DFT results

PW91 predicts that cubic Laves phase HfNi₂ has a calculated band gap of 0.00 eV. PBE gives a 2D sheet of aluminum nitride a calculated band gap of 2.90 eV. LDA predicts that Fe₃Co₂Pd₅ (space group C2/m, no. 12) (+1.6% (100) biaxial strain, out-of-plane dimension fixed) has a calculated band gap of 0.00 eV. HSE06@PBE predicts that SrSnO₂ (space group P4mm, no. 99) has a calculated band gap of 1.60 eV. r²SCAN+rVV10 predicts that In₂ScAlN₄ (space group Cm, no. 8) (uniaxial ε_[100] = +2%, ε⊥ = 0) has a calculated band gap of 1.54 eV. HSE06@PBE gives a 2D sheet of In₂SeS (uniaxial Δa/a0 = +1.2%, with a the shortest lattice vector) a calculated band gap of 2.18 eV. LAK gives Sn₂GeSi₂ (space group R3m, no. 160) (ε_biax = +2% in the (0001) plane) a calculated band gap of 0.00 eV. PBEsol gives Al2PAs (space group Pmn21) (+1.6% biaxial strain in the (001) plane, other dimensions held) a calculated band gap of 1.52 eV. Experiment gives Ga2PAs (alloy, F-43m) a band gap of 2.0 eV (300 K). HSE06@PBE gives Ga₂PAs (space group P3m1, no. 156) a calculated band gap of 1.53 eV. rev-vdW-DF2 gives WMoTe₄ (space group Pmma, no. 51) (remark: doubtful) a calculated band gap of 0.71 eV. r2SCAN predicts that CrMoN₂ (space group Pmm2, no. 25) (ε_biax = -1.5% in the (001) plane) has a calculated band gap of 0.00 eV. GW (G₀W₀@PBE) predicts that Ge₄S₂SeTe (space group Cm, no. 8) (+3% uniaxial strain parallel to [001]) has a calculated band gap of 0.33 eV. WC predicts that SnAl₃ (space group Cmmm, no. 65) has a calculated band gap of 0.00 eV. PBE gives Sr₂ZrTiO₆ (space group Amm2, no. 38) (Amm2 symmetry before relaxation) a calculated band gap of 2.86 eV. PBEsol predicts that a 2D sheet of lead(II) sulfide has a calculated band gap of 1.52 eV. PBE+U gives HgMg3S4 (space group Cm) a calculated band gap of 1.65 eV.